rutile CoF₂, +1.6% (001) biaxial strain by DFT-LDA => net magnetic moment 1.0 μB per atom
Na2CoGeO4 (Pmn21), -1% biaxial strain in the (100) plane by DFT (PBEsol) => net magnetic moment 0.4 μB per atom
TiFeO3 (R3c) by DFT (PBEsol) => net magnetic moment 0.8 μB per atom
EuLiP (Pnma) by PBE+U => net magnetic moment 2.3 μB per atom
HfV (Pm3̄m) by WC (remark: not the ground state) => net magnetic moment 1.1 μB per atom
BaO₆ReSnSr (P3m1), constrained to the BaSrMnSnO₆ lattice by DFT (PBE) => net magnetic moment 0.3 μB per atom
Se₄SnV, ultrathin sheet, under an in-plane biaxial strain of -1.6% by DFT (PBEsol) (remark: doubtful) => net magnetic moment 0.0 μB per atom
L21 Co₂FeSi by DFT (r2SCAN) => net magnetic moment 1.5 μB per atom [measured: saturation moment per atom = 1.48 μB (1.8 K, SQUID magnetometry)]